Compound & Symmetry & System & Method & Remark & Result & observed \\
\hline
K$_{2}$LiScCl$_{6}$(100) surface & I4/m & thickness t = 10.3 Å & hybrid DFT (HSE06) & - & average nearest-neighbor distance 2.533 angstrom; film thickness (nucleus to nucleus) 10.00 angstrom; minimum interatomic distance 2.215 angstrom & - \\
AgVO$_{3}$ & Im$\bar{3}$ & - & PBEsol+DMFT & - & maximum dynamically screened moment of a d shell in the paramagnetic state 0.112 μB; largest instantaneous d-electron local moment 1.505 μB; mass enhancement factor 1.125 & - \\
BSi$_{2}$P & I$\bar{4}$2d & - & TM & - & calculated widest gap in the density of states around E$_{F}$ 0.318 eV; calculated electronic gap between occupied and empty levels 0.318 eV & - \\
In$_{4}$PAs$_{2}$Sb & I$\bar{4}$2m & - & DFT (r2SCAN) & - & cell parameter a 6.174 angstrom; unit-cell edge length c 12.30 angstrom; crystal density 5.397 g cm⁻³; average nearest-neighbor distance 2.621 angstrom; minimum interatomic distance 2.570 angstrom & - \\
Ba$_{4}$BiI$_{5}$(100) surface & Immm & thickness t = 5.2 Å & hybrid DFT (HSE06) & - & calculated band-gap energy 2.02 eV & - \\
YScAs$_{2}$O$_{8}$ & I$\bar{4}$m2 & neutral As vacancy (V$_{As}$) (site 1 of 2), simulation box of 36 atoms & DD-RSH-CAM & doubtful & calculated widest gap in the density of states around E$_{F}$ 2.913 eV & - \\
ThSi2-type YSi$_{2}$ & I4$_{1}$/amd & Re atom occupying a Si lattice site (Re$_{Si}$), 1 out of 20 & SCAN+rVV10 & doubtful: it includes the strain energy of another functional's geometry & ΔE$_{sub}$ -0.35 eV & - \\
RbBaBr3 & Pmmn & - & PBEsol+D3(BJ) & - & Debye temperature Θ$_{D}$ from the average sound velocity 132.7 K & - \\
TiV4Mo3 & P4/mmm & neutral Ti vacancy, 32-atom cell & DFT (PBEsol) & - & average DOS within approximately ±0.4 eV of the Fermi level 1.209 states/eV per atom & - \\
HfTi$_{2}$C$_{2}$N(110) surface & I4mm & thickness t = 8.8 Å & DFT (LDA) & - & average DOS within approximately ±0.2 eV of the Fermi level 0.247 states/eV per atom & - \\
MgAuIn & F$\bar{4}$3m & - & hybrid DFT (HSE06) & doubtful & average DOS within approximately ±0.4 eV of the Fermi level 0.394 states/eV per atom & - \\
Chevrel phase Mo$_{6}$CdS$_{8}$ & - & Se atom occupying a S lattice site (Se$_{S}$) (next to 1 Cd and 3 Mo), 1 out of 16 & r²SCAN+D3(BJ) & - & average DOS within approximately ±0.4 eV of the Fermi level 0.510 states/eV per atom & - \\
CaVO$_{2}$ & C2/m & Ti atom occupying a vanadium lattice site (Ti$_{V}$), 1 out of 8 & PBEsol+U & doubtful: the moment doesn't fit the electron count, so bands are partly filled on this k-mesh & calculated widest gap in the density of states around E$_{F}$ 0.830 eV; calculated electronic gap between occupied and empty levels 0.000 eV & - \\
Y$_{7}$AuO$_{12}$ & C2/c & long dopant–dopant distance & DFT (PBEsol) & doubtful: the cells may be in different spin or electronic states, so their differences needn't come from the stated change & E$_{int}$ of the pair (< 0 for attraction) 0.009 eV & - \\
Mo$_{2}$IrPt$_{5}$ & Amm2 & - & hybrid DFT (HSE06) & doubtful: it includes the strain energy of another functional's geometry & formation energy -0.26 eV per atom & - \\
bcc Ta(311) surface & - & thickness t = 3.5 Å & DFT (PBEsol) & - & average DOS within approximately ±0.2 eV of the Fermi level 1.438 states/eV per atom & - \\
beta-MgMoO$_{4}$ & - & Ti atom occupying a Mg lattice site (Ti$_{Mg}$) (site 2 of 2), 1 out of 4 & hybrid DFT (HSE06) & doubtful: it includes the strain energy of another functional's geometry & ΔE$_{sub}$ 0.37 eV & - \\
RuRh$_{2}$Co & R$\bar{3}$m & - & DFT (PBEsol) & without LO-TO splitting & highest-frequency Γ mode without LO–TO splitting 261 1/cm & - \\
RuNi$_{2}$Cu$_{2}$Al$_{5}$ & - & film, in (110) orientation,, thickness ≈ 8 Å, indices referred to the ordered cell, Pt substituted for the outermost Al & DFT (r2SCAN) & - & average DOS within approximately ±0.2 eV of the Fermi level 0.596 states/eV per atom & - \\
CoTeMoO$_{6}$ & P2$_{1}$2$_{1}$2 & - & rVV10 & not the ground state & V/N 13.3 Å³/atom & volume = 13.10 Å³/atom (diffraction) \\
Mg$_{2}$RuPt$_{9}$ & P4/mmm & neutral Mg vacancy (V$_{Mg}$), 24-atom supercell, referenced to the pure elements & rev-vdW-DF2 & doubtful: it includes the strain energy of another functional's geometry & energy of formation 3.10 eV & - \\
La$_{2}$Cu$_{2}$O$_{5}$(100) surface & C2/m & thickness t = 18.3 Å & DFT (r2SCAN) & doubtful & WF 4.44 eV & - \\
Li3Al2GaS6 & Cm & - & RPA@r²SCAN & doubtful: it includes the strain energy of another functional's geometry & mixing enthalpy with respect to R3m LiAlS$_{2}$ and R3m LiGaS$_{2}$ 2.297 meV atom⁻¹ & - \\
TlCu$_{3}$S$_{2}$ & C2/m & - & MS1 & doubtful: it includes the strain energy of another functional's geometry & formation energy -0.15 eV per atom & formation enthalpy = -145.8 kJ/mol (298 K, EMF) \\
SnGe5Se3Te2S & Cm & - & DFT (PBEsol) & - & formation energy -0.22 eV per atom & - \\
ZrTiB & Cm & - & optB88-vdW & doubtful: it includes the strain energy of another functional's geometry & mixing enthalpy with respect to C2/m Zr$_{2}$B and C2/m Ti$_{2}$B 49.91 meV atom⁻¹ & - \\
Sc$_{3}$ZrPd$_{2}$(101) surface & P4/mmm & thickness t = 12.6 Å & DFT (PBEsol) & - & WF 3.80 eV & - \\
InGa$_{2}$AlSe$_{4}$ & P3m1 & Pb atom occupying an Al lattice site (Pb$_{Al}$) (next to 1 In and 3 Se), 1 out of 6 & DFT (LDA) & doubtful: it includes the strain energy of another functional's geometry & ΔE$_{sub}$ 1.69 eV & - \\
Sc$_{8}$TeSe$_{3}$ & Amm2 & - & r²SCAN+SOC & doubtful: it includes the strain energy of another functional's geometry & mixing enthalpy with respect to I4/mmm Sc$_{2}$Te and I4/mmm Sc$_{2}$Se 16.29 meV atom⁻¹ & - \\
Mg$_{2}$AgAlS$_{4}$(100) surface & I$\bar{4}$2m & thickness t = 8.5 Å & hybrid DFT (HSE06) & - & calculated band-gap energy 2.48 eV & - \\
TlHfS$_{2}$F(100) surface & P2$_{1}$/m & thickness t = 15.0 Å & TM & doubtful: it includes the strain energy of another functional's geometry & γ$_{surf}$ 0.18 J/m² & - \\
BaMg$_{6}$Ag$_{2}$ & P4/mmm & In atom occupying a Mg lattice site (In$_{Mg}$) (site 2 of 3), 2.08% In substitution & DFT (r2SCAN) & - & mean distance between the dopant and its 12 nearest neighbours 3.173 angstrom; ΔV$_{atom}$/V$_{atom}$ 0.079 % & - \\